{"formula": "La9Al3N2", "sg": "P-3m1", "case": "Cd substituting for Al (site 2 of 2), 1 in 6", "xc": "r²SCAN+SOC", "remark": "doubtful: it includes the strain energy of another functional's geometry", "substitution energy E_sub [eV]": 0.2}
{"formula": "trigonal sodium sulfite", "sg": "P-3, no. 147", "case": "F substituting for O (F(O)), 1 out of 18", "xc": "r²SCAN+rVV10", "remark": "doubtful", "calculated largest gap near E_F [eV]": 2.421}
{"formula": "monoclinic UPd2S4", "sg": "C2/c, no. 15", "case": "neutral Pd vacancy (V(Pd)), periodic cell with 28 atoms", "xc": "DFT-PBEsol", "total spin magnetic moment of the cell [μB]": 6.001, "highest spin moment of any atom [μB]": 1.635}
{"formula": "trigonal Hf6VAs2", "sg": "P31m, no. 157", "case": "Nb substituting for Hf (Nb(Hf)) (12-fold site), 1 out of 18", "xc": "PET-MAD-S 1.6 (machine-learned potential)", "substitution energy E_sub [eV]": 0.0}
{"formula": "Y3Pt8Cu", "sg": "P1", "case": "neutral O interstitial, 36-atom cell, from the pure elements", "xc": "DFT-HSE06", "remark": "doubtful: it includes the strain energy of another functional's geometry", "formation energy E_f [eV]": -1.8}
{"formula": "Pd12Ag3Cu", "sg": "P4/mmm", "case": "neutral Pd vacancy (site 3 of 5), 32-atom cell, from the pure elements", "xc": "PET-OMat-S (machine-learned potential)", "formation energy E_f [eV]": 1.2}
{"formula": "Co2PdNi", "sg": "I-4m2", "case": "(100) surface, 5.4 Å film", "xc": "BLYP", "density of states within about 0.2 eV of the Fermi energy [states/eV per atom]": 1.470, "near-E_F spin polarization [%]": -81.34, "highest spin moment of any atom [μB]": 1.946}
{"formula": "orthorhombic PtAl3(010) surface", "sg": "Pnma, no. 62", "case": "d_slab = 11.5 Å", "xc": "MACE-MPA-0 (machine-learned potential)", "surface formation energy [J m⁻²]": 1.3}
{"formula": "trigonal diiron silicide", "sg": "P-3m1, no. 164", "xc": "DFT-r2SCAN", "remark": "doubtful: the cells may be in different spin or electronic states, so their differences needn't come from the stated change", "unit-cell parameter a [Å]": 3.905, "c-axis lattice parameter [Å]": 4.825, "observed": "a = 3.978, c = 5.069 Å (single crystal, single-crystal X-ray diffraction)"}
{"formula": "orthorhombic Mg2MnSe3(100) surface", "sg": "Imm2, no. 44", "case": "d_slab = 8.4 Å", "xc": "HSE12", "remark": "not the ground state", "net magnetization [μB/atom]": 0.8}
{"formula": "CsBr", "sg": "P63/mmc", "xc": "DFT-HSE06", "calculated smallest direct gap [eV]": 5.075, "observed": "CsBr (CsCl type, Pm-3m): band gap 7.3 eV (mostly low-temperature values)"}
{"formula": "orthorhombic HfCoGe(100) surface", "sg": "Pnma, no. 62", "case": "d_slab = 12.8 Å", "xc": "DFT-HSE06", "density of states within about 0.2 eV of the Fermi energy [states/eV per atom]": 0.440}
{"formula": "cubic Co3Si(111) surface", "sg": "Pm-3m, no. 221", "case": "d_slab = 11.9 Å", "xc": "PBEsol+DMFT", "maximum long-time d-shell magnetic moment in the paramagnetic phase [μB]": 0.781, "largest instantaneous d-shell moment m_inst [μB]": 1.585, "mass enhancement m*/m": 2.041}
{"formula": "Y2AgSe", "sg": "Cmcm", "case": "(001) surface, 4.1 Å film", "xc": "MS-PBEl", "vacuum work function [eV]": 3.1}
{"formula": "tetragonal Ti4N5", "sg": "I4/m, no. 87", "case": "vanadium substituting for Ti, 1 out of 16", "xc": "DFT-PBEsol", "substitution energy E_sub [eV]": 1.3}
{"formula": "monoclinic Ti3Se4", "sg": "C2/m, no. 12", "xc": "DFT-PBEsol", "atomic volume [Å³/atom]": 19}
{"formula": "tetragonal BaAgGa3", "sg": "I4mm, no. 107", "xc": "DFT-r2SCAN", "unit-cell parameter a [Å]": 4.537, "c-axis lattice parameter [Å]": 11.17, "ρ [g cm⁻³]": 6.560, "avg. NN distance r_NN [Å]": 2.838, "shortest interatomic contact [Å]": 2.677}
{"formula": "orthorhombic Mn2Pt5Zn", "sg": "Pbam, no. 55", "xc": "DFT-r2SCAN", "atomic volume [Å³/atom]": 15}
{"formula": "rhombohedral Ca6CoNiMn2O12", "sg": "R32, no. 155", "xc": "PET-OMat-S+D3(BJ) (machine-learned potential)", "remark": "not the ground state", "atomic volume [Å³/atom]": 12}
{"formula": "monoclinic Y5TeSe5", "sg": "C2/m, no. 12", "xc": "r²SCAN+SOC", "remark": "doubtful: it includes the strain energy of another functional's geometry", "heat of formation [eV atom⁻¹]": -2.0}
{"formula": "tetragonal Sr2MgZn(110) surface", "sg": "P4/mmm, no. 123", "case": "d_slab = 5.5 Å", "xc": "rev-vdW-DF2", "remark": "doubtful: it includes the strain energy of another functional's geometry", "surface formation energy [J m⁻²]": 0.5}
{"formula": "triclinic La4Co3NiO10", "sg": "P-1, no. 2", "xc": "DFT-HSE06", "average distance between Co and its 4 nearest neighbours [Å]": 1.935}
{"formula": "CuSbSe", "sg": "Pnma", "xc": "DFT-PBEsol", "bulk modulus B [GPa]": 60}
{"formula": "rhombohedral Cu3VS3Te", "sg": "R3m, no. 160", "xc": "DFT-r2SCAN", "calculated largest gap near E_F [eV]": 0.946, "calculated energy separation between the highest filled and lowest empty states [eV]": 0.946}
{"formula": "orthorhombic Zr3CuP", "sg": "Cmcm, no. 63", "xc": "DFT-r2SCAN", "ρ [g cm⁻³]": 6.217, "avg. NN distance r_NN [Å]": 2.572, "unit-cell parameter a [Å]": 3.656, "unit cell dimension b [Å]": 11.30, "c-axis lattice parameter [Å]": 9.524, "average distance between P and its 6 nearest neighbours [Å]": 2.537}
{"formula": "monoclinic Zr10AlSnSb4", "sg": "C2, no. 5", "case": "neutral native Sb interstitial (Sb(i)), periodic cell with 32 atoms", "xc": "DFT (LDA)", "density of states within about 0.4 eV of the Fermi energy [states/eV per atom]": 0.705}
{"formula": "tetragonal KAg2VO4", "sg": "I-42m, no. 121", "case": "neutral vanadium vacancy (Vac(V)), 32-atom supercell, elemental reference states", "xc": "r²SCAN+rVV10", "formation energy E_f [eV]": 14.0}
{"formula": "cubic lead diselenide", "sg": "Pa-3, no. 205", "xc": "DFT-PBEsol", "atomic volume [Å³/atom]": 30}
{"formula": "tetragonal V4W5", "sg": "I4/mmm, no. 139", "case": "neutral vanadium on the W site (14-fold site), W-rich limit, 27-atom supercell", "xc": "DFT-r2SCAN", "formation energy E_f [eV]": 0.4}
{"formula": "orthorhombic Ta3Ag2", "sg": "Fmmm, no. 69", "xc": "r²SCAN+SOC", "density of states within about 0.4 eV of the Fermi energy [states/eV per atom]": 0.583}
{"formula": "SiN2", "sg": "Pa-3", "case": "Ga substituting for N, 1 in 32", "xc": "DFT-r2SCAN", "remark": "doubtful", "highest spin moment of any atom [μB]": 0.156}
{"formula": "tetragonal Ti5Te4", "sg": "I4/m, no. 87", "case": "Zr substituting for Ti (Zr(Ti)) (7-fold site), 1 out of 15", "xc": "TPSS", "density of states within about 0.4 eV of the Fermi energy [states/eV per atom]": 0.891}